{"formula": "SnIn2CuAu4", "sg": "Pmm2", "case": "at 8 GPa", "xc": "r²SCAN", "largest In–ligand distance in the first coordination shell [Å]": 3.628, "relative change in volume ΔV/V0 [%]": -7.592}
{"formula": "InSe", "case": "free-standing 2D crystal, +3% biaxial strain in its plane", "xc": "HSE06@PBE", "valence band maximum below the vacuum level [eV]": 5.78}
{"formula": "GeSi9C2", "sg": "Cm", "xc": "PBEsol", "average volume per atom [Å3/atom]": 16.4}
{"formula": "SnGe2Si3N8", "sg": "C2", "xc": "PBEsol", "static dielectric constant κ": 11.8}
{"formula": "Ti4CN3", "sg": "P4/mmm", "case": "+1% uniaxial strain along [001]", "xc": "PBE", "a-axis length [Å]": 3.012, "lattice constant c [Å]": 8.631, "density ρ [g cm⁻³]": 5.205, "average nearest-neighbor distance [Å]": 2.130, "shortest N nearest-neighbour distance [Å]": 2.130, "largest N–ligand distance in the first coordination shell [Å]": 2.182}
{"formula": "FeSeS", "sg": "Pmn21", "xc": "PBE+rVV10L", "calculated direct band gap [eV]": 1.001}
{"formula": "ZrHf3O8", "sg": "P-4m2", "xc": "r²SCAN", "calculated energy band gap [eV]": 4.95}
{"formula": "MgNaF3", "sg": "Pnma", "case": "+3% uniaxial strain along [100]", "xc": "PBEsol", "a-axis length [Å]": 5.659, "b-axis lattice constant [Å]": 7.612, "lattice constant c [Å]": 5.294, "density ρ [g cm⁻³]": 3.037, "average nearest-neighbor distance [Å]": 2.046, "shortest Na nearest-neighbour distance [Å]": 2.283, "lab value": "MgNaF3 (Pnma): a = 5.484, b = 7.654, c = 5.325 Å (293 K, diffraction, on the paper's own axes); unstrained MgNaF3 (orthorhombic perovskite, Pnma): density 3.058 g/cm³ (298 K)"}
{"formula": "α-ZrNCl", "sg": "Pmmn", "xc": "PBE+D3(BJ)", "average volume per atom [Å3/atom]": 19.5, "lab value": "ZrNCl (R-3m): volume 17.29 Å³/atom (diffraction)"}
{"formula": "CdMgSe2", "sg": "R3m", "xc": "PBE", "lowest Γ-point phonon frequency excluding acoustic modes (imaginary reported as negative) [1/cm]": 29.21}
{"formula": "Ga2MnHf", "sg": "Cmmm", "xc": "PET-OMat-S (machine-learned potential)", "G_VRH [GPa]": 38.33, "VRH Young's modulus [GPa]": 101.2, "Poisson's ratio (Voigt–Reuss–Hill average)": 0.319, "longitudinal sound velocity vl (polycrystalline) [km/s]": 3.908, "isotropic aggregate VS [km/s]": 2.013, "elastic-constant Debye temperature TD [K]": 264.3}
{"formula": "CoAg", "sg": "P-6m2", "case": "-3.6% uniaxial strain along [1-100]", "xc": "PBE", "average DOS within approximately ±0.2 eV of the Fermi level [states/eV per atom]": 1.043, "mean Fermi speed [10⁵ m/s]": 3.180, "spin polarization P close to the Fermi level [%]": -72.49, "largest local spin magnetic moment μ_spin [Bohr magnetons]": 1.798}
{"formula": "RuMoTi2", "sg": "P4/mmm", "xc": "WC", "average DOS within approximately ±0.2 eV of the Fermi level [states/eV per atom]": 0.736, "mean Fermi speed [10⁵ m/s]": 5.252}
{"formula": "TiTe2", "case": "free-standing 2D crystal", "xc": "PBEsol", "average nearest-neighbor distance [Å]": 2.743, "out-of-plane distance between the outermost atoms [Å]": 3.507, "a-axis length [Å]": 3.653, "mean bond length between the Te site and its 3 nearest neighbours [Å]": 2.743}
{"formula": "SnGe", "sg": "P63mc", "xc": "WC", "density of states at the Fermi level [states/eV per atom]": 0.028}
{"formula": "Al3Sc5N8", "sg": "C2/m", "xc": "LAK", "calculated energy band gap [eV]": 1.13}